hexagonal Na3Sb, (0001) surface plane, 4.7 Å thick by DFT-PBEsol -> ionization energy 2.78 eV; vs experimental value: Na3Sb (P63/mmc): ionisation energy = 3.1 eV (film, effective photoemission threshold of photocathode)
InSbSTe2 (space group No. 160), nanosheet, 2 monolayers by PBE+D3(BJ) (remark: doubtful) -> ionization energy 5.27 eV
SnO2 (space group P3121), (0001) surface, 6.3 Å film by DFT (r2SCAN) -> ionization energy 8.17 eV; vs experimental value: SnO2 (rutile, P42/mnm): ionisation energy = 8.5 eV
LiNbO3-type ZnGeO3 (space group No. 161), (11-20) surface plane, 10.2 Å thick by PBE+D3 -> ionization energy 7.01 eV
Si2N2O (space group No. 36), (010) surface plane, 11.1 Å thick by DFT-PBEsol -> ionization energy 6.36 eV
wurtzite AlP (space group No. 186), (11-20) surface plane, 5.8 Å thick by HSE06@PBE -> ionization energy 6.25 eV
BAlN2, slab cut parallel to the (11-20) plane, ca. 9 Å thick, in the ordered crystal's own setting by AM05 -> ionization energy 5.07 eV
TiSnS4 (space group No. 12), nanosheet, 1 monolayer by PBE+D3(BJ) -> ionization energy 6.33 eV
Ge2BiSbTe5 (space group Cm), (010) surface, 9.1 Å film by hybrid DFT (HSE06) (remark: doubtful) -> ionization energy 4.97 eV
InGa3As3Sb (space group No. 8), (010) surface plane, 8.3 Å thick by DFT-PBEsol -> ionization energy 4.89 eV
chalcopyrite-type ZnSiP2, (110) surface plane, 9.5 Å thick by HSE06@PBE -> ionization energy 6.07 eV
BaSrZn2O2S2 (space group Amm2), (010) surface, 5.8 Å film by DFT (r2SCAN) -> ionization energy 4.94 eV
HfO2 (space group No. 137), (100) surface plane, 7.1 Å thick by revPBE -> ionization energy 5.88 eV
Ga2AlP3 (space group No. 156), (11-20) surface plane, 5.8 Å thick by DFT-PBE -> ionization energy 5.53 eV
WMoSe4 (space group No. 51), nanosheet, 1 monolayer by DFT (r2SCAN) -> ionization energy 5.39 eV
InBP2 (space group No. 160), (11-20) surface plane, 7.4 Å thick by DFT-PBE -> ionization energy 4.99 eV
BiSbSeTe2 (space group No. 160), nanosheet, 2 monolayers by r²SCAN+D3(BJ) (remark: doubtful) -> ionization energy 5.10 eV
wurtzite GaP (space group No. 186), (10-10) surface plane, 6.7 Å thick by DFT (LDA) -> ionization energy 5.51 eV; vs experimental value: GaP (F-43m): ionisation energy = 6.01 eV
Ga2AlAsSb2 (space group No. 156), (11-20) surface plane, 8.5 Å thick by DFT-PBEsol -> ionization energy 4.78 eV
Al3PAs2 (space group No. 156), (11-20) surface plane, 5.9 Å thick by DFT-PBE -> ionization energy 5.50 eV
AuAlTe2 (space group No. 156), (11-20) surface plane, 6.6 Å thick by DFT (LDA) -> ionization energy 5.19 eV
CsSrBr3 (space group Pnma), (001) surface, 12.1 Å film by WC -> ionization energy 6.24 eV
GaTeCl, substitutional Si on the Ga site in a sheet, 1 in every 12 substituted by AM05 (remark: doubtful) -> ionization energy 4.93 eV
LiGaS2, slab cut parallel to the (11-20) plane, thickness t ≈ 8 Å (ordered-cell indices), O substitution at the outermost S sites by PBE0@PBE -> ionization energy 6.95 eV